Calculated properties

At the EAM (force field) level, TaAlCo3Cu (space group R3m) shows a volume of 13.2 Å^3/atom.
At the r2SCAN+SOC level, Ca2Mg3La (space group P4/mmm) shows a volume of 31.5 Å^3/atom.
According to DFT-LDA, Nb4CrFeB4 (space group P4/m, No. 83) has a volume of 10.9 Å^3/atom.
According to r2SCAN+rVV10, MgPt2Ga (space group Fmmm, No. 69) has a volume of 14.8 Å^3/atom.
According to AM05, HgZn2SSe2 (space group I-4m2, No. 119) has a volume of 23.9 Å^3/atom.
At the PET-MAD-S 1.6 (machine-learned potential) level, Mg2Ga2Al3 (space group C2/m, No. 12) shows a volume of 18.3 Å^3/atom.
According to BEEF-vdW, Sc2Sb2Se3S3 (space group Pm, No. 6) has a volume of 26.8 Å^3/atom.
According to BEEF-vdW, CSi2Ge (space group Pmn21, No. 31) has a volume of 15.7 Å^3/atom.
At the GGA-PBEsol level, WAlO4 (space group P21/c, No. 14) shows a volume of 10.1 Å^3/atom. In the lab, WAlO4 (C2/m) shows a volume of 9.78 Å³/atom (diffraction).
According to MACE-MPA-0 (machine-learned potential), TmNi2P2 (space group I4/mmm, No. 139) has a volume of 13.8 Å^3/atom.
At the SG4 level, cubic palladium diselenide shows a volume of 19.2 Å^3/atom. As measured, PdSe2 (Pbca) has a volume of 21.20 Å³/atom (diffraction).
At the r²SCAN level, CdHg4Se2S3 (space group C2) shows a volume of 27.4 Å^3/atom.